Calculated properties

When orthorhombic Gd3Pd5RhIn3 intermetallic [Imm2, no. 44] is calculated with HSE06, the calculated VBM–CBM gap is 0.0 eV.
When monoclinic ordered HgS0.25Se0.75 [Cm, no. 8] is calculated with revM11, the calculated VBM–CBM gap is 3.9 eV.
When CdSiF6 [Fm-3m] is calculated with HSE06, the calculated VBM–CBM gap is 7.4 eV.
When tetragonal ordered Sc0.5Al0.5N [I41/amd, no. 141] is calculated with HSE06, the calculated VBM–CBM gap is 2.1 eV.
We ran PBEsol on Sr2Y2O5 [C2/m] and found that its calculated VBM–CBM gap is 3.3 eV.
We ran HSE06 on rhombohedral ordered Mg0.4Cd0.2Zn0.4Se [R3m, no. 160] and found that its calculated VBM–CBM gap is 2.2 eV.
When tetragonal Ba2CrO5SV [I4mm, no. 107] is calculated with WC (remark: not the ground state), the calculated VBM–CBM gap is 0.2 eV.
We ran HSE06 on rhombohedral ordered HgS0.25Te0.75 [R3m, no. 160] (in the Cd4STe3 lattice) and found that its calculated VBM–CBM gap is 0.0 eV.
When CsPd2H [Fd-3m] is calculated with HSE06, the calculated VBM–CBM gap is 1.7 eV.
We ran AM05 on MnCr2S4 [P-1] and found that its calculated VBM–CBM gap is 0.0 eV.
When tetragonal PtB (platinum boride) [P4/nmm, no. 129] is calculated with AM05, the calculated VBM–CBM gap is 0.0 eV.
When monoclinic ordered In0.75Ga0.25P0.5Sb0.5 [Cm, no. 8] (at p = 1 GPa) is calculated with HSE06, the calculated VBM–CBM gap is 0.4 eV.
We ran r2SCAN+D3(BJ) on CS2 [R-3c] and found that its calculated VBM–CBM gap is 3.1 eV.
Experimentally, unstrained BaO3Sb (breathing-distorted cubic perovskite, Fm-3m) has a smallest direct gap of 2.54 eV (powder, 300 K, diffuse reflectance spectroscopy). When rhombohedral BaO3Sb [R-3, no. 148] (under biaxial strain of -2.25% in the (11-20) plane, other dimensions fixed) is calculated with HSE06, the calculated VBM–CBM gap is 1.7 eV.
When rhombohedral SrMgZn2 intermetallic [R3m, no. 160] is calculated with HSEsol, the calculated VBM–CBM gap is 0.0 eV.
When MgHfIrZn [F-43m] is calculated with HSE06, the calculated VBM–CBM gap is 0.0 eV.
We ran HSE06 on Au4CuSi [P4/mmm] and found that its calculated VBM–CBM gap is 0.0 eV.
When trigonal AlHgITe [P3m1, no. 156] is calculated with DD-RSH-CAM, the calculated VBM–CBM gap is 3.2 eV.
When monoclinic TiNb3B4 (titanium niobium boride) [Cm, no. 8] is calculated with HSE06, the calculated VBM–CBM gap is 0.0 eV.
We ran optPBE-vdW on tetragonal Zn5Ag intermetallic [P4/mmm, no. 123] and found that its calculated VBM–CBM gap is 0.0 eV.
When monoclinic MoPtGe (molybdenum platinum germanide) [P21/m, no. 11] is calculated with HSE06, the calculated VBM–CBM gap is 0.0 eV.
When hexagonal Nb3CoAl3Ge2 (niobium cobalt aluminum germanide) [P-62m, no. 189] is calculated with PBEsol+DMFT, the calculated VBM–CBM gap is 0.0 eV.
We ran r2SCAN on monoclinic F6InSb [C2/m, no. 12] (applied [100]–[010] shear of +1.5%) (remark: doubtful: the cells may differ in a second way, such as a distortion that only some of them made, so their differences needn't come from the stated change) and found that its calculated VBM–CBM gap is 3.5 eV.
We ran HSE06 on cubic ScPdAuSn intermetallic [F-43m, no. 216] (in the ScPdCuSn lattice) and found that its calculated VBM–CBM gap is 0.0 eV.